We ran MACE-MPA-0 (machine-learned potential) on full-Heusler LiIrGa2 and found that its min. optical phonon freq. at Γ (imag. as negative) is 115.3 cm^-1. When TiAsCl (P3m1) (+2% biaxial strain in the (0001) plane) is calculated with optB88-vdW, the V/N is 22.6 Å³ per atom. We ran r²SCAN on IrNi3Si4 (iridium nickel silicide) (Pm) (+1.5% biaxial strain in the (010) plane) and found that its lattice parameter along the a axis is 5.272 Å, its b lattice parameter is 3.279 Å, its lattice constant c is 5.871 Å, its calculated density is 7.866 g/cc, its average nearest-neighbor distance is 2.310 Å and its shortest Si–neighbor distance in the first coordination shell is 2.273 Å. We ran r²SCAN on copper gallium sulfide (R-3m) and found that its V/N is 15.6 Å³ per atom. Experimentally, CuGaS2 (I-42d) has a volume of 18.72 Å³/atom (diffraction). When intermetallic Al2Cu (P-3m1) is calculated with WC, the V/N is 14.4 Å³ per atom. When Al2Cu (I4/mcm) is measured, the volume is 14.96 Å³/atom (diffraction). We ran GGA-PBE on sodium orthosilicate (P-1) (-3% uniaxial strain along [010], other dimensions held) and found that its average nearest-neighbor distance is 1.953 Å, its shortest Na–neighbor distance in the first coordination shell is 2.286 Å and its largest Na–ligand distance in the first coordination shell is 2.469 Å. When WRuN2 (tungsten ruthenium nitride) (P3m1) is calculated with PET-MAD-S 1.6 (machine-learned potential), the formation enthalpy is 0.07 eV/atom. We ran PET-MAD-S 1.6 (machine-learned potential) on Pb2HfTiO6 (Pmm2) (+1% biaxial strain in the (001) plane, other dimensions held) (remark: without LO-TO splitting) and found that its highest phonon wavenumber at q = 0 (without LO–TO splitting) is 700 cm^-1. We ran rSCAN on Li2AgNbO4 (lithium silver niobium oxide) (P-6m2) (at 8 GPa) and found that its D(E) averaged from about 0.2 eV below to about 0.2 eV above E_F is 0.174 states/eV per atom. When Mo3FeN4 (molybdenum iron nitride) (P2/m) (-1.5% uniaxial strain along [010]) is calculated with RPBE, the D(E) averaged from about 0.2 eV below to about 0.2 eV above E_F is 0.573 states/eV per atom, the DOS spin polarization near E_F is -4.01 % and the maximum local spin moment is 2.819 μB. We ran PBE+D3(BJ) on InBAsBi (R3m) (remark: without LO-TO splitting) and found that its highest phonon wavenumber at q = 0 (without LO–TO splitting) is 583 cm^-1. When Ge2InSbTe5 (P-3m1) (P-3m1 order with 0% unlike pairs) is calculated with LDA, the calculated bandgap is 0.00 eV. We ran r²SCAN on AuAgIn2Sn6 (C2) (on the lattice of AuCuIn2Sn6) (remark: doubtful) and found that its D(E) averaged from about 0.2 eV below to about 0.2 eV above E_F is 0.380 states/eV per atom. We ran GGA-PBE on zinc-blende cadmium selenide (F-43m) and found that its calculated smallest direct gap is 0.589 eV. In experiments on it, the band gap is 1.67 eV (zincblende). When Cu2SeTe (P-6m2) (+1.6% uniaxial strain along [0001], other dimensions held) is calculated with PET-OMAD-S (machine-learned potential) (remark: without LO-TO splitting), the highest phonon wavenumber at q = 0 (without LO–TO splitting) is 174 cm^-1. When SrSbP (P4/nmm) is calculated with SevenNet-l3i5 (machine-learned potential), the Hill-averaged shear modulus G_H is 11.69 GPa, the polycrystalline Young's modulus (Hill) is 32.42 GPa, the elastic stiffness c11 is 85.19 GPa, the elastic stiffness c12 is 49.41 GPa, the elastic stiffness c13 is 15.77 GPa and the elastic stiffness c33 is 97.44 GPa. When anatase (titanium dioxide) (-2% biaxial strain in the (110) plane) is calculated with GGA-PBEsol, the V/N is 11.1 Å³ per atom. Experimentally, unstrained TiO2 (I41/amd) has a volume of 11.35 Å³/atom (298 K, diffraction). When aluminum nitride (+0.5% biaxial strain in the (0001) plane) is calculated with PET-MAD-S 1.6 (machine-learned potential), the V/N is 10.5 Å³ per atom. Experiment gives unstrained AlN (P63mc) a volume of 10.43 Å³/atom (diffraction). We ran r²SCAN on InGaSb2 (indium gallium antimonide) (P3m1) and found that its formation enthalpy is -0.20 eV/atom. When FeNiBAs (Pm) (at 6 GPa) is calculated with GGA-PBEsol, the D(E) averaged from about 0.2 eV below to about 0.2 eV above E_F is 0.549 states/eV per atom, the DOS spin polarization near E_F is -21.73 % and the maximum local spin moment is 0.792 μB. We ran CHGNet 0.3.0 (machine-learned potential) on 4H-germanium and found that its V/N is 23.9 Å³ per atom. In the lab, Ge (Fd-3m) shows a volume of 22.63 Å³/atom (diffraction). When Sn2BiSb3Te8 (Cm) (+0.75% biaxial strain in the (100) plane) is calculated with rev-vdW-DF2, the V/N is 33.2 Å³ per atom. When HgZnSSe (P3m1) is calculated with PET-MAD-S 1.6 (machine-learned potential), the bulk elastic modulus is 57 GPa. When cobalt monosilicide (Fm-3m) is calculated with PW91 (remark: doubtful: it includes the strain energy of another functional's geometry), the energy relative to the P213 phase is 673.8 meV/atom. We ran PET-OMAD-S (machine-learned potential) on hafnium titanate (P-42_1m) (+0.5% uniaxial strain along [100]) and found that its strain energy is 0.031 meV/atom and its σ (uniaxial, tension positive) is 0.411 GPa. We ran SevenNet-0 (machine-learned potential) on Ag3FBr2 (P-3m1) and found that its bulk elastic modulus is 47 GPa. We ran PET-OMat-S+D3(BJ) (machine-learned potential) on cadmium chloride (R-3m) (-0.75% biaxial strain in the (0001) plane) and found that its strain energy is 0.589 meV/atom and its mean in-plane stress (negative in compression) is -0.505 GPa. When Hf8O13 (hafnium oxide) (R-3) (+1.6% biaxial strain in the (10-10) plane, other dimensions held) is calculated with PBE0@PBE, the calculated smallest direct gap is 2.093 eV. When SnGeSi2O8 (P3) is calculated with PBE+D3, the V/N is 17.8 Å³ per atom. When Sn4S7Se (P3m1) (+1.5% uniaxial strain along [0001]) is calculated with r2SCAN+D3(BJ), the calculated smallest direct gap is 1.377 eV. We ran GGA-PBEsol on intermetallic Y5Ni2Bi (I4/mcm) (+1.2% biaxial strain in the (001) plane) (remark: doubtful: the average over energy may be far from the value at the Fermi level itself, and can even change the other way) and found that its D(E) averaged from about 0.4 eV below to about 0.4 eV above E_F is 1.033 states/eV per atom. When Cd2SSe (P-4m2) (+2% uniaxial strain along [100], other dimensions held) is calculated with GGA-PBEsol, the calculated smallest direct gap is 0.605 eV.